Computed values

Within WC, double perovskite cesium silver indium bromide in Fm-3m is found to have a longitudinal speed of sound in a polycrystal of 3.016 km/s, a transverse speed of sound in a polycrystal of 1.538 km/s and an elastic Debye temperature of 160.1 K.
Within HSE06@PBE, zhangpeishanite (BaFCl) is found to have a calculated smallest direct gap of 6.822 eV.
Experiment gives Na (Im-3m) a volume of 37.71 Å³/atom (5 K, diffraction). Na in Im-3m was studied in RPBE, where its volume equals 38.6 Å³/atom.
Measurements on CoTe (P63/mmc) find a density of 8.77 g/cm³ (B8) and a = 3.886, c = 5.36 Å (NiAs type). CoTe in P63/mmc was studied in GGA-PBEsol, where its density equals 9.265 g/cm³, its mean distance to the nearest neighbour equals 2.577 Å, its lattice constant a equals 3.853 Å, its lattice constant c equals 5.201 Å and its mean distance from the Co site to its 6 nearest neighbours equals 2.577 Å.
Within r²SCAN, HfSiC2 in P-4m2 (+1.5% biaxial strain in the (001) plane) is found to have a strain normal to the (001) plane of -1.343 %.
Within GGA-PBEsol, intermetallic NbRh in P4/mmm (remark: doubtful) is found to have a resistivity at 300 K of 15.2 μΩ cm.
Within GGA-PBEsol, ordered Mg$_{0.5}$Cd$_{0.5}$Se in P3m1 is found to have an elastic constant C13 of 35.74 GPa, an elastic constant C33 of 75.20 GPa, an elastic constant C44 of 12.70 GPa, a Poisson's ratio (Hill average) of 0.366, a longitudinal speed of sound in a polycrystal of 3.907 km/s and a transverse speed of sound in a polycrystal of 1.794 km/s.
Within PBE+D3(BJ), MgZnO2 in P4/mmm (+1.5% shear strain between [001] and [100]) is found to have an electron effective mass of 0.23 m_e.